Computed values

We ran HISS on Ag1 Hg3 (Cmmm, #65) and found that its mean atomic volume is 22.2 Å³ per atom. When C2 Ta1 V1 (P4mm, #99) is calculated with DFT (r2SCAN), the mean atomic volume is 10.2 Å³ per atom. When Al1 Co2 Ge1 (P4/mmm, #123) is calculated with DFT-PBEsol, the mean atomic volume is 11.4 Å³ per atom. When ScPd5S (P4/mmm) is calculated with hybrid DFT (HSE06), the mean atomic volume is 15.6 Å³ per atom. When Ir1 Ni1 Pt1 Ti1 (Pmmm, #47) is calculated with DFT-PBEsol, the mean atomic volume is 13.4 Å³ per atom. We ran PET-OMAD-S (machine-learned potential) on Mg1 O3 Si1 (C2/m, #12) and found that its mean atomic volume is 10.0 Å³ per atom. As measured, Mg1 O3 Si1 (Pbca) has a volume of 10.42 Å³/atom (diffraction). When Ni5 Sb1 Sn1 (P4/mmm, #123) is calculated with PET-OMat-S (machine-learned potential), the mean atomic volume is 14.2 Å³ per atom. We ran HISS on Al2 As3 In4 Sb3 (P3m1, #156) and found that its mean atomic volume is 29.3 Å³ per atom. When Al1 As1 Ru1 (P4/nmm, #129) is calculated with DFT (r2SCAN), the mean atomic volume is 15.9 Å³ per atom. When Al1 Ga1 N4 Sc2 (I-4, #82) is calculated with DFT (r2SCAN), the mean atomic volume is 12.6 Å³ per atom. When Cd1 Cl6 Cs2 Ge1 (Fm-3m, #225) is calculated with DFT-PBEsol, the mean atomic volume is 28.5 Å³ per atom. When Al1 As2 B1 (Pmm2, #25) is calculated with PET-OMat-S+D3(BJ) (machine-learned potential), the mean atomic volume is 17.8 Å³ per atom. When Hf6 Ni1 Sb2 (P-62m, #189) is calculated with DFT-PBEsol, the mean atomic volume is 20.0 Å³ per atom. When C2 V3 Zn1 (P6_3/mmc, #194) is calculated with r2SCAN+rVV10, the mean atomic volume is 10.8 Å³ per atom. When Sr5TeS3Se (Cm) is calculated with DFT-PBEsol, the mean atomic volume is 29.0 Å³ per atom. When Ag1 Al1 Ga2 Y1 (F222, #22) is calculated with DFT-PBEsol, the mean atomic volume is 18.5 Å³ per atom. We ran B3LYP on Cd1 Se1 Te1 Zn1 (P3m1, #156) (-4.5% biaxial strain parallel to (0001)) and found that its mean atomic volume is 28.5 Å³ per atom. We ran DFT-PBEsol on Pd3 W1 (I4/mmm, #139) and found that its mean atomic volume is 14.5 Å³ per atom. When Mg2AgAlS4 (I-42m) is calculated with DFT (LDA), the mean atomic volume is 20.9 Å³ per atom. When Pt2B (P63/mmc) is calculated with PET-OMat-S (machine-learned potential), the mean atomic volume is 13.0 Å³ per atom. We ran PET-OMAD-S (machine-learned potential) on NbPt3 (Pm-3m) and found that its mean atomic volume is 15.4 Å³ per atom. Experiment gives NbPt3 (P21/m) a volume of 15.35 Å³/atom (diffraction). We ran DFT (r2SCAN) on TaNb2Cr2Mo (Cmmm) (+1.2% biaxial strain in the (010) plane) and found that its mean atomic volume is 15.6 Å³ per atom. We ran PET-OMAD-S (machine-learned potential) on Al3 Si1 (Pm-3m, #221) and found that its mean atomic volume is 15.4 Å³ per atom. We ran r2SCAN+SOC on Sn1 Ti5 (Cmmm, #65) and found that its mean atomic volume is 17.8 Å³ per atom.